{"formula": "BaPd2Ag4", "sg": "I4/mmm", "xc": "r2SCAN+SOC", "theoretical band gap [eV]": 0.00}
{"formula": "CsKNa2TeSe", "sg": "Pm", "xc": "MACE-MPA-0 (machine-learned potential)", "volume [Å³ per atom]": 35.3}
{"formula": "Rh3S8", "sg": "R-3", "case": "neutral S vacancy (3-fold site), 33-atom cell, Rh-rich", "xc": "BEEF-vdW", "remark": "doubtful: it includes the strain energy of another functional's geometry", "formation energy [eV]": 0.84}
{"formula": "Au2In", "sg": "I4/mcm", "case": "(101) surface, 6.8 Å thick", "xc": "DFT (PBEsol)", "density of states within about 0.2 eV of the Fermi level [states/eV per atom]": 0.278}
{"formula": "Y3GaS6", "sg": "Cmc2_1", "case": "Pb substitutional on Ga (PbGa), 1 out of 4", "experiment": "undoped Y3GaS6 (Cmc21): band gap 2.88 eV (powder, optical absorption edge)", "xc": "hybrid DFT (HSE06)", "theoretical widest gap near the Fermi level [eV]": 1.325, "theoretical gap between filled and empty levels [eV]": 0.738, "net spin moment of the cell [μB]": 1, "largest spin moment on one atom [μB]": 0.267}
{"formula": "MnV4PtC2", "sg": "Immm", "xc": "MACE-MPA-0 (machine-learned potential)", "shear modulus (Hill average) [GPa]": 77.37, "Young's modulus (Hill average) [GPa]": 210.3, "highest zone-centre vibration of the computed cell [cm⁻¹]": 533.7, "Poisson's ratio (Hill average)": 0.359, "longitudinal speed of sound in a polycrystal [km/s]": 6.314, "transverse speed of sound in a polycrystal [km/s]": 2.959}
{"formula": "MgZn3Te4", "case": "(11-20) film, thickness of about 11 Å, with substitution of the outermost Te by Se", "xc": "DFT (PBEsol)", "ionization energy [eV]": 5.40}
{"formula": "TaPd2", "sg": "Immm", "case": "Cd substituting for Ta, 1 in 9", "xc": "DFT (PBEsol)", "density of states within about 0.4 eV of the Fermi level [states/eV per atom]": 0.585}
{"formula": "In3AlP4", "sg": "R-3m", "experiment": "In3AlP4 (alloy, P63mc): band gap 2.05 eV (nanostructure, 300 K, cathodoluminescence)", "xc": "DFT (r2SCAN)", "theoretical band gap [eV]": 0.00}
{"formula": "YAuO2", "sg": "P6_3/mmc", "case": "La substitutional on Y (LaY), 1 out of 8", "xc": "PET-MAD-S 1.6 (machine-learned potential)", "substitution energy [eV]": 0.60}
{"formula": "MoCoSi", "sg": "F-43m", "case": "(110) surface, 9.7 Å thick", "xc": "PET-OMat-S (machine-learned potential)", "surface energy [J/m²]": 1.87}
{"formula": "Al2Mo5", "sg": "R-3m", "xc": "DFT (r2SCAN)", "density [g/cm³]": 8.196, "mean distance to the nearest neighbour [Å]": 2.617, "lattice constant a [Å]": 4.446, "lattice constant c [Å]": 18.95, "mean distance from Mo to its 8 nearest neighbours [Å]": 2.707}
{"formula": "HfSnS2Te2", "sg": "P3m1", "case": "neutral Te-on-Sn antisite (next to 6 Te), 36-atom cell, from the pure elements", "xc": "rVV10", "formation energy [eV]": 0.43}
{"formula": "BaSr2LaRuZnO8", "sg": "Amm2", "xc": "DFT (PBEsol)", "volume [Å³ per atom]": 14.0}
{"formula": "ScHfZn2", "sg": "Fm-3m", "xc": "hybrid DFT (HSE06)", "density of states within about 0.2 eV of the Fermi level [states/eV per atom]": 0.550, "mean Fermi velocity [10⁵ m/s]": 3.843}
{"formula": "YNi3Cu2", "sg": "P6/mmm", "xc": "DFT-LDA", "density of states within about 0.4 eV of the Fermi level [states/eV per atom]": 0.752}
{"formula": "Ti3FeAl3Si2", "sg": "P31m", "case": "neutral Fe antisite on the Ti site (FeTi), 27-atom cell, chemical potentials of the pure elements", "xc": "hybrid DFT (HSE06)", "remark": "doubtful: it includes the strain energy of another functional's geometry", "formation energy [eV]": 0.67}
{"formula": "Ga6N3As2Sb", "sg": "Cm", "case": "Ge substitutional on Ga (GeGa) (site 4 of 6), 1 out of 18", "xc": "hybrid DFT (HSE06)", "density of states within about 0.4 eV of the Fermi level [states/eV per atom]": 0.027}
{"formula": "Nb4V2CN5", "sg": "P3m1", "case": "As substitutional on N (As_N) (site 4 of 5), 1 out of 20", "xc": "DFT (r2SCAN)", "density of states within about 0.4 eV of the Fermi level [states/eV per atom]": 0.368}
{"formula": "Rb3NaBe2F8", "sg": "P-3m1", "case": "neutral F-site vacancy (VF) (5-fold site), supercell size: 28 atoms", "xc": "DFT (r2SCAN)", "theoretical widest gap near the Fermi level [eV]": 4.994, "theoretical gap between filled and empty levels [eV]": 0.696}
{"formula": "MoAlCu4", "sg": "C2", "xc": "DFT (r2SCAN)", "magnetic moment [μB per atom]": 0.15}
{"formula": "TlPb5Sn2S4Se4", "sg": "P1", "case": "close pair", "xc": "DFT (r2SCAN)", "interaction energy of the pair (negative for attraction) [eV]": -0.171}
{"formula": "trigonal lithium hexafluorozirconate", "case": "(10-11) surface, 9.5 Å thick", "xc": "HISS", "electron affinity [eV]": 2.57}
{"formula": "LaAlGe", "sg": "P-6m2", "case": "neutral Al vacancy, 24-atom cell, from the pure elements", "xc": "DFT (PBEsol)", "formation energy [eV]": 0.76}